Q: What does DFT (PBEsol) give for the (11-20) surface of HfZrC2 in R-3m (6.6 Å film)?
A: The work function φ is 3.23 eV.

Task: estimate the DFT (PBEsol) result for tetragonal ordered In₀.₁₂₅Ga₀.₈₇₅Se in P-42m, tetragonal.
Answer: maximum zone-centre vibrational frequency of the computational cell 268.3 cm⁻¹

Q: What does DFT (PBEsol) give for a neutral Si monovacancy (V(Si)) (8-fold site) in C49 titanium disilicide (30-atom cell)?
A: The D(E) averaged from about 0.4 eV below to about 0.4 eV above EF is 0.329 states/eV per atom.

Measurements on Nb2O5 (C2/c) find a volume of 11.91 Å³/atom (diffraction).
Task: estimate the r2SCAN meta-GGA result for orthorhombic Nb₂O₅ (niobium pentoxide) in Pmmn, orthorhombic.
Answer: cell volume per atom 14.0 Å³ per atom

Q: What does PBE+D3 give for a freestanding sheet of monoclinic BiSb₃Se₂Te₄ in Pm, monoclinic (1 layer) (remark: doubtful)?
A: The valence band maximum below the vacuum level is 5.04 eV.

Q: What does RPBE give for a (100)-oriented film of TiNiSi₂ (about 8 Å thick (on the ordered crystal's own axes), with Nb for the outermost Ti)?
A: The work function φ is 4.25 eV.

Q: What does rev-vdW-DF2 give for a freestanding sheet of hexagonal ordered InTe₀.₅Se₀.₅ in P6₃mc, hexagonal (2 layers) (remark: doubtful)?
A: The E_vac − E_CBM is 4.59 eV.

Task: estimate the DFT (PBEsol) result for orthorhombic ordered TiGe₀.₅Si₁.₅ in C222, orthorhombic.
Answer: cell parameter a 8.271 Å, b-axis lattice constant 8.564 Å and unit cell dimension c 4.815 Å

Q: What does DFT-LDA give for hexagonal WNbS₂Se₂ in P-6m2, hexagonal (remark: doubtful)?
A: The D(E) averaged from about 0.4 eV below to about 0.4 eV above EF is 0.397 states/eV per atom.

Q: What does DFT-LDA give for a freestanding sheet of rhombohedral GeSb₂STe₃ in R3m, rhombohedral (1 layer) (remark: doubtful)?
A: The valence band maximum below the vacuum level is 4.72 eV.

Q: What does DFT (PBEsol) give for the (001) surface of rock-salt InN in Fm-3m (7.0 Å film)?
A: The mean NN distance is 2.302 Å, the film thickness (nucleus to nucleus) is 4.610 Å and the min. internuclear distance is 2.299 Å.

Task: estimate the PBE+D3 result for a Bi-on-Sn substitution (Bi(Sn)) in trigonal ordered Sn₀.₂₅Si₀.₇₅C in P3m1, trigonal (1 in 4) (remark: doubtful).
Answer: net spin magnetization integrated over the cell 0.422 Bohr magnetons and maximum site-projected spin moment 0.066 Bohr magnetons

Q: What does rSCAN give for monoclinic ordered PbSe₀.₆Te₀.₄ (1 0 0) in C2/m, monoclinic (12.7 Å film)?
A: The valence band maximum below the vacuum level is 5.01 eV.

Task: estimate the r²SCAN+rVV10 result for orthorhombic AgCuAl (1 0 0) in Imm2, orthorhombic (7.6 Å film).
Answer: work function φ 4.23 eV

Q: What does DFT (PBEsol) give for a neutral Y monovacancy (V(Y)) in triclinic La₄Y₂O₉ in P-1, triclinic (30-atom cell)?
A: The avg. 1NN radial relaxation around the defect (+ outward, − inward) is 0.357 Å and the largest displacement of a host atom is 0.842 Å.

Q: What does DFT (PBE) give for the (1 1 0) surface plane of orthorhombic CrB₄ (chromium tetraboride) in Immm, orthorhombic (9.6 Å film) (remark: doubtful)?
A: The D(E) averaged from about 0.2 eV below to about 0.2 eV above EF is 0.324 states/eV per atom.

Task: estimate the r2SCAN meta-GGA result for Cd substituting for Ga in CuPt-ordered InGaAs2 in R3m (1 in 7).
Answer: cell parameter a 4.170 Å, unit cell dimension c 20.64 Å, average distance from the impurity site to the 4 nearest atoms 2.640 Å and lattice volume change on a per-atom basis 1.117 %

Q: What does RPBE give for tetragonal FeCu (1 1 0) in P4/mmm, tetragonal (8.7 Å film)?
A: The work function φ is 4.30 eV.

Q: What does HSEsol give for monoclinic Na₂Ag₃Cl₅ in C2/m, monoclinic?
A: The theoretical minimum vertical band gap is 3.232 eV.

Q: What does DFT-LDA give for orthorhombic Na₂MgSeS in I2₁2₁2₁, orthorhombic (remark: doubtful)?
A: The hole effective mass (harmonic mean over directions) is 3.517 m_e.

Q: What does DFT-LDA give for neutral antisite Co on the Ni sublattice (Co(Ni)) in rhombohedral CoNiSi₄ in R-3m, rhombohedral (24-atom cell)?
A: The avg. 1NN radial relaxation around the defect (+ outward, − inward) is -0.027 Å and the largest displacement of a host atom is 0.028 Å.

Task: estimate the r2SCAN meta-GGA result for neutral antisite Mn on the Pd sublattice (Mn(Pd)) in cubic MnPd₂Li in Fm-3m, cubic (32-atom cell).
Answer: D(E) averaged from about 0.4 eV below to about 0.4 eV above EF 0.291 states/eV per atom, spin polarisation of the electronic states near the Fermi level -21.37 %, net spin magnetization integrated over the cell 40.19 Bohr magnetons and maximum site-projected spin moment 4.043 Bohr magnetons

Q: What does DFT (PBEsol) give for trigonal MnHgSSe (11-20) in P3m1, trigonal (6.2 Å film)?
A: The valence band maximum below the vacuum level is 4.92 eV.

Q: What does DFT (PBE) give for a neutral P monovacancy (V(P)) in rhombohedral ordered In₀.₅Ga₀.₅P₀.₅As₀.₅ in R3m, rhombohedral (28-atom cell)?
A: The avg. 1NN radial relaxation around the defect (+ outward, − inward) is -0.198 Å and the largest displacement of a host atom is 0.412 Å.